First-principles data

Calculations on Mg2In3GaO8 in R-3m with AM05 yield a calculated minimum vertical band gap of 2.006 eV. With r²SCAN, we obtain for Pb3Cd2Se5 in R-3m (on the lattice of Pb3Cd2S5) a calculated minimum vertical band gap of 0.862 eV. Calculations on BeZrIrAl in F4̄3m with r²SCAN yield a cell volume per atom of 14.9 A^3/atom. Calculations on ordered W₀.₇₅Mo₀.₂₅S₂ in Imm2 (at 4 GPa) with r2SCAN+rVV10 (remark: doubtful) yield an electron effective mass of 0.51 m_e. With r²SCAN, we obtain for Ga₂SiGeO₆ in P31m (at 12 GPa) a cell volume per atom of 11.2 A^3/atom. Calculations on Cu₂SnSe₂Te in Cmc2₁ (at 0.5 GPa) with PBEsol yield a unit cell dimension a of 12.18 angstrom, a unit-cell parameter b of 7.078 angstrom, a unit cell dimension c of 6.747 angstrom, a mass per unit volume of 6.068 g/cm³, an average nearest-neighbour interatomic distance of 2.441 angstrom and an avg. NN distance at the Cu site (4 neighbors) of 2.426 angstrom. Calculations on CsMnVF₆ in P3̄1m with BEEF-vdW (remark: doubtful: it includes the strain energy of another functional's geometry) yield an E − E(P312 ordering) of 46.44 meV/atom. With r2SCAN+D3(BJ), we obtain for CH₃F₂NOS in P1̄ (at 0.5 GPa) a lowest optical-branch frequency at the BZ center (negative for an imaginary mode) of 39.78 cm-1. Calculations on RuNiCu in Imm2 (at 10 GPa) with rev-vdW-DF2 yield a near-Fermi-level density of states (DOS, window half-width ≈ 0.2 eV) of 1.458 states/eV per atom and an avg. Fermi velocity v_F of 2.100 10⁵ m/s. Calculations on TiPtS2Se2 in P-3m1 with rVV10 yield a cell volume per atom of 21.2 A^3/atom. With r²SCAN, we obtain for ordered In₀.₅Ga₀.₅Bi in I4̄2d (+3.6% biaxial strain in the (001) plane) a cell volume per atom of 36.2 A^3/atom. Calculations on Ruddlesden-Popper Ba₂SnO₄ in I4/mmm (at 3 GPa) with rigid-ion Morse (force field) yield a cell volume per atom of 15.9 A^3/atom. Experiment gives Ba2SnO4 (I4/mmm) at ambient pressure a volume of 16.17 Å³/atom (diffraction). With PBEsol, we obtain for KAgCl3 in R-3c a formation energy from the elements of -1.09 eV per atom. With PET-OMAD-S (machine-learned potential), we obtain for CuSiP₂ in I4̄2d (-1.2% uniaxial strain along [100]) an energy relative to the unstrained structure of 0.092 meV/atom and a σ (uniaxial, tension positive) of -0.155 GPa. With r²SCAN, we obtain for W₂Co₂Ni₃ in Cmmm (spins parallel) a near-Fermi-level density of states (DOS, window half-width ≈ 0.4 eV) of 0.740 states/eV per atom, a spin polarization near the Fermi level of -28.38 % and a highest spin magnetic moment among all atomic sites of 1.987 Bohr magnetons. With PBEsol, we obtain for BaAl₂ZrO₆ in R32 (on the lattice of BaAl2TiO6) an electron effective mass of 1.51 m_e. Calculations on AgGaS₂ in P3m1 (-1.5% uniaxial strain along [11-20]) with GW (G0W0 from HSE06) yield a calculated energy band gap of 1.83 eV. In the lab, unstrained AgGaS2 (I-42d) shows a band gap of 2.73 eV. Calculations on Rh₅Co in P3̄m1 (-0.5% biaxial strain in the (0001) plane) with r²SCAN (remark: doubtful) yield a cell volume per atom of 13.3 A^3/atom. With SCAN+rVV10, we obtain for ordered Hf₂In₀.₅Ga₀.₅ in Cmmm (-1.2% uniaxial strain along [010]) a near-Fermi-level density of states (DOS, window half-width ≈ 0.2 eV) of 0.394 states/eV per atom. Calculations on TiP-type HfAs in P63/mmc with r²SCAN yield a unit cell dimension a of 3.787 angstrom, a unit cell dimension c of 12.67 angstrom, a mass per unit volume of 10.69 g/cm³, an average nearest-neighbour interatomic distance of 2.672 angstrom, a shortest As–neighbor distance in the first coordination shell of 2.642 angstrom and a d_max from As to its first coordination shell of 2.760 angstrom. As measured, it has a = 3.765, c = 12.672 Å (powder X-ray diffraction). Calculations on BaCu₃O₄ in Cmmm with PBEsol yield a near-Fermi-level density of states (DOS, window half-width ≈ 0.2 eV) of 0.338 states/eV per atom and a spin polarization near the Fermi level of 1.70 %. With r2SCAN+D3(BJ), we obtain for ordered SnTe₀.₂₅S₁.₇₅ in P3m1 (+1.5% biaxial strain in the (0001) plane) (remark: without LO-TO splitting) a highest phonon wavenumber at q = 0 (without LO–TO splitting) of 318 cm-1. Calculations on Ti12Cu3Ni in I4/mmm (-1% uniaxial strain along [110]) with HSE06 yield a near-Fermi-level density of states (DOS, window half-width ≈ 0.4 eV) of 0.685 states/eV per atom, an energy relative to the unstrained structure of 0.539 meV/atom and a σ (uniaxial, tension positive) of -1.185 GPa. With PET-OMAD-S+D3(BJ) (machine-learned potential), we obtain for C3H20N4S10 in Fmm2 a formation energy from the elements of -0.27 eV per atom.